DFT results

Compound & Space group & System & expt. & Method & Remark & Result \\
\hline
monoclinic MoWY2Ge2C & Cm, monoclinic & -1.5% [001] uniaxial strain & - & DFT-r2SCAN & - & longest Ge–X distance (X = first-shell neighbor) 2.641 Å; mean transverse normal strain 0.434 % \\
rhombohedral MnLa2ZnO6 & R-3, rhombohedral & - & - & PBEsol+DMFT & - & theoretical VBM–CBM gap 2.4 eV \\
GaAl5As4Sb2 & P3m1 & +1.8% shear strain between [0001] and [1-100] & - & DFT-r2SCAN & - & strain energy 0.796 meV per atom; shearing stress 0.565 GPa \\
monoclinic Cu3Pt2Co2 & C2/m, monoclinic & +0.75% biaxial strain parallel to (001) & - & HSE03 & - & net spin moment 0.7 μB/atom \\
C3H3N7S3 & P-1 & at 4.5 GPa & - & r2SCAN+rVV10 & - & volume per atom 11 Å³ per atom \\
tetragonal USiS & P4/nmm, tetragonal & +1.6% biaxial strain parallel to (001) & - & DFT-PBEsol & - & lattice strain perpendicular to the (001) planes -0.677 % \\
quaternary Heusler CoFeCrGe & F-43m, cubic & +0.8% biaxial strain parallel to (001) & unstrained CoFeCrGe (F-43m): saturation moment per atom = 0.75 μB (polycrystal, 5 K, M(H) in a PPMS) & DFT (LDA) & - & net spin moment 0.8 μB/atom \\
Ge4SSe2Te & Pm & +1.5% shear strain between [010] and [100] & - & rev-vdW-DF2 & - & avg. NN distance rNN 2.555 Å; shortest S–neighbor distance in the first coordination shell 2.421 Å; longest S–X distance (X = first-shell neighbor) 2.532 Å \\
C38H22 & P21/c & at 2 GPa & C38H22 (P21/c) at ambient pressure: volume = 10.64 Å³/atom (173 K, diffraction) & PET-MAD-S 1.6+D3(BJ) (machine-learned potential) & - & volume per atom 9 Å³ per atom \\
hexagonal Al3PtTi2 & P6_3/mmc, hexagonal & +2% biaxial strain parallel to (0001) & - & DFT-r2SCAN & - & theoretical VBM–CBM gap 0.0 eV \\
SiO2 & P21/c & - & SiO2 (P42/mnm): highest zone-centre phonon = 966.2 cm⁻¹ (Raman) & DFT-r2SCAN & without LO-TO splitting & maximum zone-center phonon frequency (no LO-TO splitting) 1265 cm⁻¹ \\
monoclinic VTe3 & P2_1/m, monoclinic & - & - & r2SCAN+rVV10 & doubtful: it includes the strain energy of another functional's geometry & heat of formation -0.2 eV atom⁻¹ \\
orthorhombic Pd3PtNb2 & Pmm2, orthorhombic & +0.75% biaxial strain parallel to (100) & - & PET-OMAD-S (machine-learned potential) & - & volume per atom 15 Å³ per atom \\
CdCr2GeO6 & R3 & - & - & DFT-r2SCAN & - & bulk modulus 210 GPa \\
Ga6PAs5 & C2 & - & - & QSGW & - & theoretical VBM–CBM gap 1.9 eV \\
trigonal PdPt2Se6 & P-31c, trigonal & - & - & r2SCAN+D3(BJ) & - & volume per atom 20 Å³ per atom \\